| formula | space group | system | method | remark | volume [Å³/atom] | experimental value |
|---|---|---|---|---|---|---|
| InGaSb2 | P3m1 | +1% biaxial strain in the (0001) plane | PBEsol | - | 31.8 | - |
| PbGeSiO6 | P2 | - | r²SCAN | - | 17.5 | - |
| PtPdNi2Ge4 | Pm | -1% uniaxial strain along [001] | PBE | - | 15.3 | - |
| rock salt TaC | - | -1% uniaxial strain parallel to [111] | PET-MAD-S 1.6 (machine-learned potential) | - | 11.1 | unstrained TaC (Fm-3m): volume 11.04 Å³/atom (diffraction) |
| WMo3S8 | Pmm2 | -1.2% biaxial strain in the (010) plane | GFN1-xTB (tight binding) | doubtful: it relaxed to a cell whose proportions differ from the given one's by over 8% | 17.2 | - |
| stannite Cu2HgSiTe4 | I-42m | -0.75% uniaxial strain along [110] | PW91 | - | 28.7 | - |
| MgLa2O4 | I4/mmm | (001) in-plane biaxial strain of +1.6% | PET-OMat-S+D3(BJ) (machine-learned potential) | - | 13.8 | - |
| AgCu2AuSn2 | I4mm | - | PET-OMat-S (machine-learned potential) | - | 18.7 | - |
| K4SrSe2F2 | P4/mmm | -1.2% uniaxial strain along [001] | LDA | - | 31.9 | - |
| SnMgO2 | P4mm | - | LDA | - | 16.9 | - |
| LiMg14FeO16 | P4/mmm | - | SevenNet-l3i5 (machine-learned potential) | - | 9.6 | - |
| Mo2GeSi3 | Amm2 | -0.8% uniaxial strain parallel to [100] | r²SCAN | - | 13.7 | - |
| In2GaAlO6 | P-6m2 | (0001) in-plane biaxial strain of +0.5% | PBEsol | - | 11.3 | - |
| Ba3SrO4 | Pm-3m | +3% uniaxial strain parallel to [001] | MACE-MPA-0 (machine-learned potential) | - | 21.2 | - |
| PbSiC2 | P3m1 | - | PBE | - | 14.3 | - |
| MoCr3 | Cmmm | +2% uniaxial strain along [010] | SevenNet-l3i5 (machine-learned potential) | - | 12.9 | - |
| LuScSi2O7 | C2/c | - | PBEsol | - | 12.0 | - |
| Sc3AlGe | Pm-3m | - | LDA | - | 23.8 | - |
| RbCrF4 | P4/mbm | - | PBE+U | - | 16.0 | - |
| monoclinic HfO2 | P21/c | at p = 5 GPa | PET-MAD-S 1.6 (machine-learned potential) | - | 11.3 | HfO2 (P21/c) at ambient pressure: volume 11.53 Å³/atom (diffraction) |
| WMo3Te8 | Pmm2 | (010) in-plane biaxial strain of +1.6% | rev-vdW-DF2 | - | 26.0 | - |
| TaSbO5 | Pm | - | LDA | doubtful | 13.5 | - |
| wurtzite InP | P63mc | - | GFN1-xTB (tight binding) | - | 26.7 | InP (F-43m): volume 25.27 Å³/atom (diffraction) |
| NiAs-type NbS | - | - | PBEsol | - | 15.1 | volume 15.42 Å³/atom (diffraction) |
| K2NaAsCl6 | Fm-3m | at p = 1 GPa | r²SCAN | - | 26.3 | - |
| BaPbSn2O6 | Pmm2 | (100) in-plane biaxial strain of +1% | SevenNet-0 (machine-learned potential) | - | 14.7 | - |
| Sn5SiGe6 | P3m1 | - | PBEsol | - | 27.3 | - |
| Ge5SnN8 | Pm | - | PBE | - | 13.5 | - |
| NbP | I41md | (001) in-plane biaxial strain of -1% | MACE-MPA-0 (machine-learned potential) | - | 15.4 | - |
| Sn2CO6 | C222 | - | PBE | - | 16.7 | - |
| Fe6CoPt | P4/mmm | -0.8% biaxial strain in the (100) plane | PBEsol | - | 11.7 | - |
| simple cubic Sb | - | at p = 0.5 GPa | PBE | - | 29.7 | Sb (Pm-3m) at ambient pressure: volume 31.55 Å³/atom (diffraction) |